rock-salt CuCl by r2SCAN+rVV10 => average volume per atom 16.1 Å3/atom [lab value: CuCl (P63mc): volume = 21.25 Å³/atom (diffraction)]
orthorhombic Nd3NbO7 (Cmc2_1, No. 36) by r2SCAN => average volume per atom 14.5 Å3/atom [lab value: Nd3NbO7 (Cmcm): volume = 14.20 Å³/atom (diffraction)]
rhombohedral NaPt2S3 (R-3m, No. 166) by r2SCAN+rVV10 => average volume per atom 20.1 Å3/atom
SrCaP2O7 (C2) by r2SCAN => average volume per atom 13.8 Å3/atom
monoclinic Cs2Cu3Se3 (Cm, No. 8) by PBEsol => average volume per atom 29.0 Å3/atom
trigonal Zn(OH)2 (P-3m1, No. 164) by r2SCAN+rVV10 => average volume per atom 7.9 Å3/atom [lab value: Zn(OH)2 (P212121): volume = 10.69 Å³/atom (diffraction)]
tetragonal BiSbO2I2 (P4mm, No. 99) by r2SCAN+rVV10 => average volume per atom 23.8 Å3/atom
trigonal C2H (P-3m1, No. 164) by r2SCAN => average volume per atom 6.5 Å3/atom
triclinic BiHfCl6 (P-1, No. 2) by r2SCAN+rVV10 => average volume per atom 30.3 Å3/atom
orthorhombic GeSiO4 (Cmcm, No. 63) by r2SCAN => average volume per atom 10.1 Å3/atom
rhombohedral Cs3Mn2GeCl9 (R3m, No. 160) by r2SCAN+rVV10 => average volume per atom 28.1 Å3/atom
RbGeCl3 (R3m) by r2SCAN => average volume per atom 31.9 Å3/atom [lab value: RbGeCl3 (P21/m): volume = 30.86 Å³/atom (diffraction)]